Calculated properties

With PET-MAD-S 1.6 (machine-learned potential), we obtain for rhombohedral Al1 In1 O3 (R32) (+2% biaxial strain parallel to (10-10)) a strain energy of 9.118 meV per atom and an average of the two in-plane principal stresses (tension taken as positive) of 6.688 GPa.

Calculations on tetragonal Hg1 K1 O2 Rb1 (I4mm) (uniaxially strained by -1.2% along [001]) with GGA-PBE yield an average lateral strain of 0.482 %.

Calculations on rhombohedral ordered Mg0.5Zn0.5O (R-3m) (-1.5% biaxial strain parallel to (0001)) with GGA-PBE yield a (0001) out-of-plane strain of 0.857 %.

With HSE, we obtain for tetragonal Cd2 Hg1 Se3 (I-4m2) a theoretical lowest direct bandgap of 0.943 eV.

Calculations on Sb6Al2N7P (Cm) with PET-OMat-S (machine-learned potential) yield an enthalpy of formation of 0.14 eV/atom.

Calculations on orthorhombic ordered Cd0.5Hg0.5Te (Pmc2_1) (uniaxially strained by +3.6% along [100]) with r²SCAN yield a length of lattice vector a of 4.810 Å, a length of lattice vector b of 7.878 Å, a c-axis lattice parameter of 7.557 Å, a ρ_calc of 6.590 g cm⁻³, a mean distance to the closest neighbouring atom of 2.838 Å and a minimum first-shell coordination distance d_min of Cd of 2.838 Å.

Calculations on a 2D sheet of Hf3 S4 Se2 with GGA-PBE yield a VBM depth below vacuum of 5.95 eV.

Calculations on double perovskite La2CrFeO6 (R-3) with AM05 (remark: not the ground state; doubtful: it includes the strain energy of another functional's geometry) yield an enthalpy of formation of -2.62 eV/atom.

With DFT-LDA, we obtain for tetragonal Al2 Cu1 Rh1 (P4/mmm) (remark: doubtful: it includes the strain energy of another functional's geometry) an enthalpy of formation of -0.64 eV/atom.

Calculations on orthorhombic Au1 La1 (Cmcm) with r²SCAN yield a length of lattice vector a of 3.985 Å, a length of lattice vector b of 11.53 Å, a c-axis lattice parameter of 4.818 Å, a ρ_calc of 10.08 g cm⁻³ and a mean distance to the closest neighbouring atom of 3.158 Å. Experiment gives it a = 3.95, b = 11.2, c = 4.78 Å (on the paper's own axes).

With GGA-PBEsol, we obtain for Ni4SiGe3 (Pm) (-2.4% biaxial strain in the (100) plane) a volume per atom of 12.5 A^3/atom.

With MS2, we obtain for cubic Au1 Mg1 Pb1 Y1 (F-43m) (+1% biaxial strain parallel to (001)) an average of the two in-plane principal stresses (tension taken as positive) of 0.539 GPa.

Calculations on berlinite AlPO4 (P3121) with HSE06@PBE yield a theoretical band-gap energy of 7.37 eV. In the lab, AlPO4 (phase not stated) shows an optical gap of 8.1 eV.

Calculations on rhombohedral ordered InAl0.5Ga0.5O3 (R3) (-1% biaxial strain parallel to (0001)) with GGA-PBEsol yield a volume per atom of 10.5 A^3/atom.

With MACE-MPA-0 (machine-learned potential), we obtain for TaWC (C2/m) (-2.4% biaxial strain in the (001) plane) a volume per atom of 12.8 A^3/atom.

Calculations on orthorhombic Mg1 Se1 Sn1 Te1 (Ima2) with DFT-LDA (remark: doubtful: it includes the strain energy of another functional's geometry) yield an enthalpy of formation of -0.53 eV/atom.

With GGA-PBE, we obtain for fcc Ru a near-Fermi-level density of states (DOS, window half-width ≈ 0.2 eV) of 1.111 states/eV per atom, an avg. Fermi velocity v_F of 6.655 10⁵ m/s, a Hill-averaged shear modulus G_H of 182.9 GPa, a VRH Young's modulus of 457.9 GPa, an elastic constant C11 of 468.5 GPa and an elastic constant C12 of 226.7 GPa. Experimentally, Ru (P63/mmc) has a shear modulus of 176 GPa. Experimentally, Ru (hcp, P63/mmc) has a Young's modulus of 414 GPa (293 K, static).

With HSE06@PBE, we obtain for Ga2LuAlO6 (R3) (+2% uniaxial strain along [0001]) a theoretical band-gap energy of 5.04 eV.

With LAK, we obtain for a 2D sheet of ordered GeS0.5Se0.5 (uniaxial strain ε_xx = +4%, x ∥ shortest lattice vector) (remark: doubtful) a VBM depth below vacuum of 4.42 eV.

Calculations on Ruddlesden–Popper Sr4Ti3O10 (uniaxially strained by -1.6% along [100]) with GGA-PBEsol yield a hole effective mass (harmonic mean over directions) of 1.436 m₀, a strain energy of 2.934 meV per atom and a uniaxial normal stress (compression negative) of -4.581 GPa.

Calculations on alpha′-Ag3In (Pm-3m) (-0.8% biaxial strain parallel to (111)) with GGA-PBE (remark: without LO-TO splitting) yield a top zone-centre optical mode of 143 cm^-1.

With EAM (force field), we obtain for tetragonal Cu1 Ni1 Ti1 (I4mm) (uniaxially strained by +1% along [110]) (remark: doubtful: it relaxed to a cell whose proportions differ from the given one's by over 8%) a volume per atom of 13.6 A^3/atom.

With rev-vdW-DF2, we obtain for hexagonal B3 In1 N4 (P-6m2) a near-Fermi-level density of states (DOS, window half-width ≈ 0.2 eV) of 0.082 states/eV per atom.

With PET-OMat-S (machine-learned potential), we obtain for cubic Ga1 Mn3 N1 (Pm-3m) an enthalpy of formation of -0.34 eV/atom.